Simulation summary

## zinc-blende GaN, +2.25% uniaxial strain along [001], other dimensions held
r2SCAN+D3(BJ) results
electron effective mass: 0.16 m_e
experiment: unstrained GaN (zincblende, F-43m): electron mass 0.15 m_e

## ZrPtS4 in C2/m, +1.6% uniaxial strain along [001]
rVV10 results
hole effective mass mh* harmonically averaged over directions: 0.802 m_e
strain energy per atom: 1.206 meV atom⁻¹
uniaxial stress (+ tensile, − compressive): 1.187 GPa

## SnS2 in #227
HSE06 results
calculated band gap: 1.98 eV
experiment: SnS2 (P-3m1): band gap 2.2 eV (n-type)

## cubic perovskite BaMoO3 in Pm-3m
PET-OMAD-S (machine-learned potential) results
volume: 13.0 Å3/atom

## ZrRu2N3 in #139
rSCAN results
N(E) within ~0.2 eV of EF: 0.316 states/eV per atom
spin polarization around the Fermi energy: -48.99 %
maximum atom-resolved spin moment: 0.623 Bohr magnetons

## CaAg in Cmcm, +0.5% biaxial strain in the (001) plane
LDA results
volume: 24.9 Å3/atom
experiment: unstrained CaAg (Cmcm): volume 27.22 Å³/atom (diffraction)

## Y2NiSi3 in P6/mmm
GGA-PBE results
cell length a: 7.946 Å
lattice parameter c: 4.054 Å

## GeHfO4 in #65
GW (G0W0 from PBE) results
calculated band gap: 3.27 eV

## Ti3Ta2Al11 in #99
r²SCAN results
remark: doubtful: it includes the strain energy of another functional's geometry
formation energy from the elements: -0.40 eV/atom

## CuAlO2 in #122
GGA-PBEsol results
remark: doubtful
N(E) within ~0.2 eV of EF: 0.099 states/eV per atom

## K4SnTe4 in P-43m
PW91 results
remark: doubtful
electron effective mass: 0.47 m_e

## Mo3NbS5Se3 in #156
optB88-vdW results
volume: 19.9 Å3/atom